A15 Mo3Al [Pm-3n] (+2% axial strain in the [111] direction) was studied in SG4, where its electronic density of states near the Fermi level (within about 0.2 eV) equals 0.450 states/eV per atom, its ΔE vs. the undeformed cell equals 5.123 meV per atom and its stress along the uniaxial loading direction (positive for tension) equals 5.620 GPa.
tetragonal Ca2CrO4 [I4/mmm] (ferromagnetic configuration) was studied in hybrid DFT (HSE06), where its maximum spin magnetic moment on a single atom equals 1.880 μ_B.
Within DFT-PBEsol, tetragonal NaAgC2 [P4_2/mmc] (remark: without LO-TO splitting) is found to have a highest phonon wavenumber at q = 0 (without LO–TO splitting) of 2022 1/cm. Experiment gives NaAgC2 (P4/mmm) a highest zone-centre phonon of 1965 cm⁻¹ (powder, Raman).
Within DFT (r2SCAN), trigonal Ga6NSb5 [P3m1] is found to have a volume per atom of 26 Å^3/atom.